First-principles data

CsCuC2 (P4/mmm) / HSE06 hybrid DFT (remark: without LO-TO splitting) / highest optical phonon frequency at Γ: 2030 cm⁻¹; vs experimental value: CsCuC2 (P42/mmc): highest zone-centre phonon = 1945 cm⁻¹ (powder, Raman)
orthorhombic Ir3Ru (Pmmm) / GGA-PBEsol / Debye temperature (elastic): 483.6 K
rhombohedral InGeTe2 (R-3m), (0001) in-plane biaxial strain of -1.5% / r2SCAN meta-GGA (remark: doubtful) / strain energy per atom: 2.864 meV atom⁻¹
orthorhombic Ru5V2W (Fmm2) / HSE06 hybrid DFT / near-Fermi-level density of states (DOS, window half-width ≈ 0.2 eV): 0.672 states/eV per atom
rhombohedral CdSnS2 (R-3m), at the lattice parameters of SnHgS2 / r2SCAN meta-GGA / lowest optical phonon frequency at Γ (imaginary shown as negative): 13.90 cm⁻¹
rhombohedral TaAg3SSe3 (R3m), (0001) in-plane biaxial strain of -0.75% / DD-RSH-CAM / calculated electronic band gap: 3.23 eV
tetragonal HgCdMg2Te4 (I-4) / HSE06 hybrid DFT / lowest optical phonon frequency at Γ (imaginary shown as negative): 35.81 cm⁻¹
hexagonal NiScSi (P-62m), at the lattice parameters of ScNiAl / r2SCAN meta-GGA / phonon-limited basal-plane resistivity at 300 K: 46.27 micro-ohm cm / phonon-limited resistivity along the c axis at 300 K: 19.07 micro-ohm cm / electron-phonon mass enhancement parameter λ: 0.238 / electron mean free path at 300 K: 8.143 nm
Ag2AlGaO4 (P-6m2), 2 + 2 superlattice / PET-OMAD-S+D3(BJ) (machine-learned potential) / volume per atom: 11.2 Å³ per atom
cubic PbRhTiLi (F-43m) / rSCAN / volume per atom: 16.1 Å³ per atom
orthorhombic AlSc2Y2N5 (Immm) / GGA-PBEsol / lowest optical phonon frequency at Γ (imaginary shown as negative): -260.2 cm⁻¹
orthorhombic Al2InP3 (Immm) / HSE06 hybrid DFT / lowest optical phonon frequency at Γ (imaginary shown as negative): 27.90 cm⁻¹
orthorhombic GaAlCaPo4 (I222) / HISS / lowest optical phonon frequency at Γ (imaginary shown as negative): 34.18 cm⁻¹
monoclinic VHfGe4 (C2/m) / DFT-LDA / volume per atom: 15.7 Å³ per atom
CaMg2Pt2 (I4/mmm) / vdW-DF2 / near-Fermi-level density of states (DOS, window half-width ≈ 0.2 eV): 0.365 states/eV per atom
cubic SnSr6SiNF (F-43m) / GGA-PBEsol / volume per atom: 26.6 Å³ per atom
cubic nickel(II) sulfide (NiS) (Fm-3m) / DFT-LDA / volume per atom: 12.3 Å³ per atom; vs experimental value: NiS (R3m): volume = 13.96 Å³/atom (diffraction)
cubic ZnAuRuV (F-43m) / BLYP / magnetic moment per atom: 0.35 Bohr magnetons per atom
InGa2AlSb4 (I-4) / HSE06 hybrid DFT / calculated min. direct gap: 0.972 eV / hole eff. mass (directional harmonic avg.): 0.117 m0
monoclinic VHfCa2N4 (P2/m) / r2SCAN+rVV10 (remark: doubtful: a missing or small moment may come from starting with too little spin, or none) / formation enthalpy: -1.51 eV/atom
TaNbVW (F-43m) / HSE06 hybrid DFT (remark: without LO-TO splitting) / highest optical phonon frequency at Γ: 247 cm⁻¹
tetragonal Ga2Ca3O6 (I4/mmm), pressurized to 6 GPa / r2SCAN meta-GGA / a-axis lattice constant: 3.722 Å / unit-cell edge length c: 18.66 Å / crystal density: 4.570 g/cm3 / average nearest-neighbor distance: 1.979 Å
tetragonal VTiGe (I4/mmm) / HSE12s / volume per atom: 14.7 Å³ per atom
rhombohedral ZnTi2N (R-3m) / PET-OMat-S (machine-learned potential) (remark: without LO-TO splitting) / highest optical phonon frequency at Γ: 608 cm⁻¹